Computed values

HfSc5N6 (C2/m, monoclinic), (010) face, 14.2 Å film | BEEF-vdW (remark: doubtful: it includes the strain energy of another functional's geometry) | specific surface energy: 2.65 J/m²
SnInNi3S2 (R-3m, rhombohedral) | HSE03 | average DOS within approximately ±0.4 eV of the Fermi level: 0.302 states/eV per atom
iridium monosilicide (IrSi) (P21/c, monoclinic) | HSE06 (remark: doubtful: it includes the strain energy of another functional's geometry) | E_f: -0.82 eV per atom [experiment: IrSi (Pnma): formation enthalpy = -127.6 kJ/mol (powder, high-temperature mixing calorimetry)]
CuKSiC (P4mm, tetragonal) | PBEsol (remark: doubtful: the gap is so narrow that the bands may be inverted) | electron effective mass m*: 0.37 m_0
Sn2Pb8Se6Te3S (Pm, monoclinic) | SOGGA | volume per atom: 28.7 Å3/atom
In2Cu9Zr (R-3m, rhombohedral) | WC | average DOS within approximately ±0.4 eV of the Fermi level: 0.447 states/eV per atom
Bi2SO6 (C2/c, monoclinic), (001) face, 15.6 Å film | HISS | theoretical minimum direct band gap: 5.120 eV
AuZr2Ge2 (P4/mbm, tetragonal) | HISS | average DOS within approximately ±0.2 eV of the Fermi level: 0.277 states/eV per atom
NiRuMo (P21/m, monoclinic) | PBEsol | volume per atom: 13.0 Å3/atom
α-silver aluminum oxide, Sb_Al, 1 in 16 | r2SCAN+rVV10 | energy of substitution: 7.44 eV
Au2Sb (P63/mmc), Sn substituting for Sb, 1 in 8 | PBEsol | average DOS within approximately ±0.4 eV of the Fermi level: 0.367 states/eV per atom
Ta4Ti4C7N (C2/m, monoclinic), close pair | r2SCAN+SOC | average DOS within approximately ±0.4 eV of the Fermi level: 0.287 states/eV per atom
SrZnAsF (P4/nmm), (100) surface, 6.1 Å film | HSE06 | theoretical minimum direct band gap: 1.323 eV
Sn3InAg (C2/m, monoclinic), (001) face, 5.8 Å film | r2SCAN | vacuum work function: 4.28 eV
Ir5Nb3Ta (Imm2, orthorhombic) | TM (remark: doubtful: it includes the strain energy of another functional's geometry) | enthalpy of mixing ΔH_mix from the I4/mmm end members Ta4Ir5 and Nb4Ir5: 0.741 meV/atom
Sn3Cl8 (P21/c, monoclinic) | r2SCAN+rVV10 | hole effective mass mh* harmonically averaged over directions: 1.249 m_0
AlAu6La2 (P-3m1, trigonal), (11-20) face, 12.5 Å film | r2SCAN | average DOS within approximately ±0.2 eV of the Fermi level: 0.426 states/eV per atom
BiNi2SbO8 (Imm2, orthorhombic) | HSE06 (remark: doubtful) | theoretical band gap: 1.17 eV
HfTi3CN3 (Pm-3m, cubic), Zr_Hf, 1 in 4 | r2SCAN | average DOS within approximately ±0.4 eV of the Fermi level: 0.374 states/eV per atom
Nb2Zr2C3 (R-3m, rhombohedral), V_Zr×, 28-atom cell | r2SCAN | average DOS within approximately ±0.4 eV of the Fermi level: 0.455 states/eV per atom
Ta2VTiHfC5 (Pm, monoclinic) | HSE06 | volume per atom: 10.7 Å3/atom
MoNb2TaC2 (P3m1, trigonal), Sn_Ta, 1 in 4 | r2SCAN | average DOS within approximately ±0.4 eV of the Fermi level: 0.352 states/eV per atom
RuFe2Al3 (P4/mmm), neutral Ru-on-Al antisite (8-fold site), 24-atom cell, from the pure elements | HSE06 (remark: doubtful: it includes the strain energy of another functional's geometry) | formation energy: 0.01 eV
Ga2Co4MnV (R-3m, rhombohedral), v_Ga×, 32-atom cell, from the pure elements | r2SCAN (remark: doubtful) | formation energy: 3.91 eV